DFT results

compound	symmetry	system	theory	remark	result	measured
Ba3Sc2UO9	P-3m1	-	r²SCAN	-	V/N 15 Å3/atom	-
AsTeCl	Amm2, No. 38	-	r2SCAN+D4	-	V/N 33 Å3/atom	-
Cu3PS4	I-42m	-	HSEsol	-	V/N 17 Å3/atom	Cu3PS4 (Pmn21): volume 17.52 Å³/atom (diffraction)
LuNi2 Laves phase	Fd-3m	-	r²SCAN	-	net magnetic moment μ 0.0 μB per atom	-
Sr<sub>3</sub>Mn<sub>2</sub>O<sub>8</sub>	R-3m, No. 166	-	r2SCAN+U	-	mass per unit volume 4.66 g/cc; decomposition energy ΔE<sub>d</sub> (compound minus competing phases) 30 meV atom⁻¹	-
Ba<sub>3</sub>BiCrO<sub>3</sub>	P6<sub>3</sub>/m, No. 176	-	r²SCAN	-	formation enthalpy -2.3 eV/atom	-
Na<sub>4</sub>SrSI<sub>4</sub>	Pmmn, No. 59	compare: mixture	LDA	-	volume in the local-density approximation 29.47 Å3/atom; E<sub>f</sub> (LDA) -1.437 eV/atom	-
Pt<sub>2</sub>B	Imm2, No. 44	without spin polarization	r²SCAN	-	V/N 13 Å3/atom	-
SrB<sub>2</sub>O<sub>3</sub>F<sub>2</sub>	P2<sub>1</sub>, No. 4	-	PBE	-	calculated minimum direct energy gap 7.30 eV	-
orthorhombic iron disulfide	-	without spin polarization	PBE	-	shear modulus 126 GPa; Young's modulus E 296 GPa	FeS2 (pyrite, Pa-3): shear modulus 132.5 GPa, Young's modulus 286.8 GPa (298 K, average value)
LiYbAlF<sub>6</sub>	P-31c, No. 163	-	r²SCAN	-	V/N 12 Å3/atom	-
Ag3NiSbO5	C2/m	-	r²SCAN	the magnetic order is undecided	net magnetic moment μ 0.2 μB per atom	-
Ga5MoEr	P4/mmm, tetragonal	-	r²SCAN	4f moments left out	maximum local magnetic moment 0.84 Bohr magnetons; saturation magnetic polarisation J<sub>s</sub> 0.09 T; magnitude of the spin polarization at the Fermi level 5 %; FM stabilisation energy against the most favourable competing order 11 meV per magnetic atom	-
CaMgCu2As2	P-3m1	-	r²SCAN	-	V/N 18 Å3/atom	-
lead fluorosilicate (PbSiF<sub>6</sub>)	R-3, No. 148	-	r²SCAN	-	reaction energy for F<sub>2</sub> evolution 8.34 eV per molecule; relative mass loss Δm/m<sub>0</sub> for the first F<sub>2</sub> release step 10.9 %	-
Ba<sub>5</sub>PtAs<sub>3</sub>	P6<sub>3</sub>/mcm, No. 193	-	r²SCAN	-	formation enthalpy -1.1 eV/atom	-
NiCu<sub>2</sub>	I4/mmm, No. 139	-	r²SCAN	-	formation enthalpy 0.0 eV/atom	-
K<sub>4</sub>Ta<sub>3</sub>NbO<sub>12</sub>	R-3m, No. 166	-	r²SCAN	-	net magnetic moment μ 0.0 μB per atom	-
copper hydroxyfluoride (Cu(OH)F)	P2<sub>1</sub>/c, No. 14	-	r²SCAN	-	V/N 10 Å3/atom	volume 9.87 Å³/atom (diffraction)
NaLiCuSb	F-43m, No. 216	-	HSE06	-	formation enthalpy -0.4 eV/atom	-
Na<sub>2</sub>CuTaSe<sub>4</sub>	P-42m, No. 111	-	r²SCAN	-	mass per unit volume 3.48 g/cc; decomposition energy ΔE<sub>d</sub> (compound minus competing phases) 38 meV atom⁻¹; cohesive energy (E<sub>coh</sub>) 3.97 eV/atom	-
zirconium tetraiodide (ZrI<sub>4</sub>)	C2/c, No. 15	-	r2SCAN+rVV10	-	V/N 41 Å3/atom	-
Ca<sub>2</sub>BiO<sub>4</sub>	Pbam, No. 55	-	r²SCAN	-	formation enthalpy -2.3 eV/atom	-
Pt<sub>3</sub>RhTe<sub>5</sub>	P-3m1, No. 164	-	r2SCAN+rVV10	-	formation enthalpy -0.4 eV/atom	-